Task: estimate the GGA-PBEsol result for CoPd in R-3m (at 9 GPa).
Answer: calculated band-gap energy 0.00 eV
Measurements on Pd0.5Co0.5 (alloy) at ambient pressure find a band gap of 0 eV (metallic, no gap).

Q: What does r²SCAN give for Ag3Sn5 in Pmmm?
A: The a-axis lattice constant is 4.369 Å, the lattice parameter b is 4.520 Å, the c-axis lattice parameter is 9.453 Å, the mass per unit volume is 8.159 g/cm³ and the average nearest-neighbor distance is 3.093 Å.

Task: estimate the LDA result for Pt2VS6 in P-3m1 (under an applied pressure of 8 GPa).
Answer: magnetic moment 0.13 μ_B/atom

Q: What does SevenNet-0 (machine-learned potential) give for Al15AgNi2Nb3 in Cm?
A: The G_VRH is 18.66 GPa, the Young's modulus E in the Hill approximation is 53.11 GPa, the ν (Hill average) is 0.423, the longitudinal sound velocity v_l (polycrystalline) is 5.558 km s⁻¹, the transverse sound velocity v_t of the polycrystalline aggregate is 2.032 km s⁻¹ and the Debye temperature from elastic constants is 273.2 K.

Q: What does HSE06 give for SrH2 (strontium dihydride) in P63/mmc?
A: The volume is 13.9 Å³ per atom.
As measured, SrH2 (Pnma) has a volume of 14.93 Å³/atom (293 K, diffraction).

Q: What does GGA-PBEsol give for PtNiNb5Ti in Pmm2 (+0.75% (100) biaxial strain)?
A: The DOS within ~0.2 eV of E_F is 0.825 states/eV per atom, the strain energy E_s is 2.349 meV atom⁻¹ and the average in-plane normal stress (+ tensile, − compressive) is 3.077 GPa.

Q: What does HSE06 give for ZnSb2 in P-3m1 (fixed CdSb2 cell)?
A: The calculated band-gap energy is 0.00 eV.

Task: estimate the MACE-MPA-0 (machine-learned potential) result for Zn3Dy3Si2Ge in P-62m.
Answer: formation enthalpy -0.57 eV atom⁻¹

Q: What does MACE-MPA-0 (machine-learned potential) give for Cu2MoHf5 in I4/mmm?
A: The volume is 18.9 Å³ per atom.

Q: What does WC give for CoRh2Sb in I4/mmm?
A: The formation enthalpy is -0.18 eV atom⁻¹.

Task: estimate the HSEsol result for CIF3 (trifluoromethyl iodide) in Cmc21 (+1.5% (010) biaxial strain).
Answer: calculated minimum direct band gap 4.750 eV

Task: estimate the HSE06 result for InAg2Gd in Pm-3m.
Answer: calculated band-gap energy 0.00 eV

Q: What does PET-OMat-S (machine-learned potential) give for Al5In2P5Sb2 in R3m (uniaxially strained by +1.5% along [11-20])?
A: The volume is 25.1 Å³ per atom.

Q: What does SevenNet-l3i5 (machine-learned potential) give for Ga3AlPSb3 in R3m?
A: The formation enthalpy is -0.18 eV atom⁻¹.

Q: What does PET-OMat-S (machine-learned potential) give for AgInGa5 in P4/mmm (+1.2% biaxial strain in the (110) plane) (remark: doubtful: it relaxed to a cell whose proportions differ from the given one's by over 8%)?
A: The strain energy E_s is 0.934 meV atom⁻¹ and the average in-plane normal stress (+ tensile, − compressive) is 0.615 GPa.

Task: estimate the PET-OMat-S (machine-learned potential) result for PtFe3Si4 in R3.
Answer: G_VRH 88.79 GPa, Young's modulus E in the Hill approximation 230.1 GPa, elastic stiffness constant C11 311.0 GPa, elastic stiffness constant C12 124.1 GPa, elastic stiffness constant C13 112.2 GPa and elastic stiffness constant C33 376.3 GPa

Q: What does GGA-PBEsol give for BaAs2O6 in C2/c (uniaxially strained by -0.75% along [001])?
A: The strain energy E_s is 0.364 meV atom⁻¹ and the uniaxial normal stress (compression negative) is -0.966 GPa.

Q: What does PET-OMat-S+D3(BJ) (machine-learned potential) give for AlSe (aluminium monoselenide) in P63mc?
A: The volume is 24.6 Å³ per atom.

Q: What does SevenNet-0 (machine-learned potential) give for VMo2N in P63/mmc?
A: The elastic stiffness constant C44 is 14.17 GPa and the ν (Hill average) is 0.444.

Q: What does PET-OMAD-S (machine-learned potential) give for Ga6AlPSb6 in Imm2?
A: The Debye temperature from elastic constants is 252.6 K.

Task: estimate the DD-RSH-CAM result for Ca2Cs2PAs in P4mm.
Answer: calculated band-gap energy 2.56 eV

Q: What does TASK give for Zn2LuSbO6 in C2/m (remark: doubtful)?
A: The harmonic mean of the directional hole effective masses is 1.404 m_0.

Q: What does HSE06+D3(BJ) give for C4H6 in C2/m (remark: doubtful)?
A: The harmonic mean of the directional hole effective masses is 1.299 m_0.

Task: estimate the GFN1-xTB (tight binding) result for W3SnS3Se5 in P3m1 (remark: doubtful: it relaxed to a cell whose proportions differ from the given one's by over 8%).
Answer: volume 18.0 Å³ per atom